Calculated properties

orthorhombic ordered Ge0.5Si0.5O2 [P2_12_12] by B3LYP => calculated smallest direct gap 5.049 eV
orthorhombic ordered Ga0.5Al0.5N [Pmn2_1] by HSE06 => calculated smallest direct gap 4.415 eV
tungstenite (tungsten disulfide) [P6_3/mmc], biaxial ε∥ = -1.5%, (0001) plane by GFN1-xTB (tight binding) => calculated smallest direct gap 2.363 eV; vs experimental value: unstrained WS2 (P63/mmc): smallest direct gap 1.97 eV (spectroscopic ellipsometry)
tetragonal zirconium diselenide [P4_2/nmc] by LAK => calculated smallest direct gap 0.987 eV; vs experimental value: ZrSe2 (P-3m1): smallest direct gap 1.61 eV
monoclinic Bi4AsO4I [C2/m] by HSE06+D3(BJ)-ATM => calculated smallest direct gap 0.907 eV
orthorhombic Ca2BaAs2 [Cmc2_1] by HSE06 => calculated smallest direct gap 1.525 eV
trigonal MoWS3Se [P3m1], -3% [0001] uniaxial strain by GFN1-xTB (tight binding) (remark: doubtful: it relaxed to a cell whose proportions differ from the given one's by over 8%) => calculated smallest direct gap 0.857 eV
1T-hafnium diselenide [P-3m1] by B3PW91 => calculated smallest direct gap 2.570 eV; vs experimental value: smallest direct gap 2.02 eV (1T, reflectivity)